InGaO3 (P6_1, No. 169) by HSE06 → volume per atom 16.0 Å³ per atom [expt.: InGaO3 (P63/mmc): volume = 11.42 Å³/atom (diffraction)]
Mo2NbSnS8 (Amm2, No. 38), -1.6% [001] uniaxial strain by HSE06+D3(BJ) → N(E) within ~0.4 eV of E_F 0.241 states/eV per atom, energy relative to the unstrained structure 1.948 meV per atom, uniaxial stress (tension positive) -2.223 GPa